Calculated properties

ZnNbF6 (P312) by r²SCAN+rVV10 -> V/N 12.5 A^3/atom
Ag<sub>2</sub>SrZn (R-3m) by DFT-r2SCAN -> V/N 24.3 A^3/atom
Al2SSe2 (Imm2) by DFT-PBEsol -> V/N 23.6 A^3/atom
Ba<sub>2</sub>O<sub>5</sub>Tl<sub>2</sub> (Ima2), +2.4% isotropic strain within the (001) plane by DFT-PBEsol -> V/N 18.4 A^3/atom [experiment: unstrained Ba2O5Tl2 (Pnma): volume = 18.17 Å³/atom (diffraction)]
Al<sub>2</sub>EuGaSi (I4mm) by DFT-PBEsol -> V/N 18.9 A^3/atom
Ir<sub>3</sub>SrTi<sub>2</sub> (P4/mmm) by vdW-DF3-opt2 -> V/N 17.2 A^3/atom
WSTe (R3m), at 2 GPa by rev-vdW-DF2 -> V/N 20.6 A^3/atom
IrSnTe (P2<sub>1</sub>/c) by DFT-PBEsol -> V/N 22.2 A^3/atom
Y3Ge2 (R-3m) by DFT (LDA) -> V/N 27.0 A^3/atom
In<sub>2</sub>MgN<sub>4</sub>Sn (I-42m) by DFT (LDA) -> V/N 14.6 A^3/atom
B<sub>2</sub>Ga<sub>2</sub>InSb<sub>5</sub> (R3m) by PET-OMAD-S (machine-learned potential) -> V/N 24.9 A^3/atom
ordered Ga<sub>0.75</sub>Al<sub>0.25</sub>As<sub>0.25</sub>Sb<sub>0.5</sub>P<sub>0.25</sub> (Pm) by DFT-HSE06 -> V/N 25.1 A^3/atom
Ni<sub>2</sub>B (dinickel boride) (I4/mcm), external pressure of 8 GPa by DFT-HSE06 -> V/N 8.3 A^3/atom [experiment: Ni2B (I4/mcm) at ambient pressure: volume = 8.82 Å³/atom (diffraction)]
GaNbO4 (F-43m), +1.5% uniaxial strain along [110] by DFT-PBEsol -> V/N 25.1 A^3/atom [experiment: unstrained GaNbO4 (C2): volume = 12.59 Å³/atom (diffraction)]
LaHI2 (R3m) by PBEsol+D3 -> V/N 28.1 A^3/atom
ZrAl<sub>3</sub> (zirconium trialuminide) (R-3m) by revTPSS -> V/N 16.9 A^3/atom [experiment: ZrAl3 (I4/mmm): volume = 17.28 Å³/atom (diffraction)]
Ag<sub>6</sub>AlMg (P-6m2) by MACE-MPA-0 (machine-learned potential) -> V/N 17.5 A^3/atom
Ge<sub>4</sub>PdPt<sub>3</sub>Ti<sub>4</sub> (P-43m) by OFR2 -> V/N 17.3 A^3/atom
RuCuNiAl3 (P3m1) by DFT-PBEsol -> V/N 12.6 A^3/atom
wurtzite magnesium selenide, +1.5% uniaxial strain parallel to [1-100] by DFT-HSE06 -> V/N 26.4 A^3/atom
NbTi5C6 (P-3m1), +1.5% uniaxial strain along [0001] by DFT-PBEsol -> V/N 10.2 A^3/atom
Ti2Pt2SnSi (P-4m2) by DFT-r2SCAN -> V/N 18.3 A^3/atom
KBr3 (R-3m) by DFT-r2SCAN -> V/N 47.1 A^3/atom
Th3Te3H3IBr2 (Cm) by r²SCAN+D3(BJ) -> V/N 27.3 A^3/atom
Ag<sub>3</sub>Pt (Pm-3m) by SG4 -> V/N 16.1 A^3/atom
BeCu2SnTe4 (I-4) by DFT-HSE06 -> V/N 27.1 A^3/atom
ordered Mg<sub>0.5</sub>Zn<sub>0.5</sub>S<sub>0.25</sub>Se<sub>0.75</sub> (P3m1) by DFT-PBEsol -> V/N 23.3 A^3/atom
Cl<sub>3</sub>InTl (R3), +0.75% isotropic strain within the (0001) plane by SevenNet-0 (machine-learned potential) -> V/N 33.5 A^3/atom
LaO<sub>6</sub>Ra<sub>2</sub>Sb (R-3), +1.5% uniaxial strain parallel to [11-20] by DFT-r2SCAN -> V/N 16.8 A^3/atom
Ba3SrSi2S8 (C2) by DFT-PBEsol -> V/N 26.7 A^3/atom
Zn4SSeTe2 (I-42m) by Stillinger-Weber (force field) -> V/N 24.9 A^3/atom
orthorhombic ruthenium diboride, -0.5% isotropic strain within the (100) plane by vdW-DF-cx -> V/N 8.9 A^3/atom [experiment: unstrained RuB2 (Pmmn): volume = 8.97 Å³/atom (diffraction)]